At the DFT-r2SCAN level, AlB2-type magnesium diboride shows an aggregate shear modulus of 128 GPa, an E_iso of 300 GPa, an isotropic transverse contraction ratio of 0.174, an elastic modulus C11 of 448 GPa, an elastic modulus C12 of 52.7 GPa and an elastic modulus C13 of 33.2 GPa. Experiment gives it a shear modulus of 115.6 GPa (polycrystal, 295 K, resonant ultrasound spectroscopy), a Young's modulus of 385 GPa (single crystal, 60 mN load, inclusion grains in sintered sample, nanoindentation) and a Poisson's ratio of 0.183 (ceramic, resonant ultrasound spectroscopy).

According to r²SCAN+rVV10, D022 titanium trialuminide has a cohesive energy per atom of 4.47 eV per atom.

At the DFT-PBEsol level, Heusler MnRu2Ge shows a local spin moment on Mn of 2.92 Bohr magnetons. As measured, it has an ordered moment of 3.8 μB (for Mn, neutron diffraction).

At the DFT-HSE06 level, wurtzite silver iodide shows a lattice parameter a of 4.681 Å and a c lattice constant of 7.645 Å. Measurements on it find a = 4.58, c = 7.494 Å (wurtzite, 298 K).

At the HSEsol level, Bi2Ge3O9 (P6_3/m) shows a bulk modulus B of 48 GPa.

According to revPBE+D3, alpha-silver gallium oxide (R-3m) has an aggregate shear modulus of 43.6 GPa, an E_iso of 119 GPa, an isotropic transverse contraction ratio of 0.362, an elastic modulus C11 of 236 GPa, an elastic modulus C12 of 80.8 GPa and an elastic modulus C13 of 70.2 GPa.

At the BLYP level, cubic strontium titanate (Pm-3m) shows an electronic part of the relative permittivity (εel) of 6.26. In experiments on it, the electronic permittivity is 6.1 (from refractive index squared).

At the AM05 level, In2Na2SiS6 (Cc) shows a mean atomic volume of 25.7 Å³/atom. In the lab, In2Na2SiS6 (Cc) shows a volume of 24.43 Å³/atom (293 K, diffraction).

According to r²SCANh, 6H-B NiBa3Sb2O9 has a formation enthalpy of -2.30 eV per atom.

At the BEEF-vdW level, chalcocyanite (copper sulfate) shows a formation enthalpy of -1.01 eV per atom. In the lab, CuSO4 (Pnma) shows a formation enthalpy of -769.9 kJ/mol, or -1.33 eV/atom (orthorhombic, 298 K).

At the r²SCANh level, CsSbSe2 (P2_1/c) shows a calculated minimum vertical gap between the valence and conduction bands of 2.27 eV.

According to DFT-HSE06, Ag2KPS4 (I-42m) has a lattice parameter a of 6.619 Å and a c lattice constant of 8.488 Å. Experimentally, Ag2KPS4 (I-42m) has a = 6.598, c = 8.155 Å (single crystal, 293 K, single-crystal X-ray diffraction).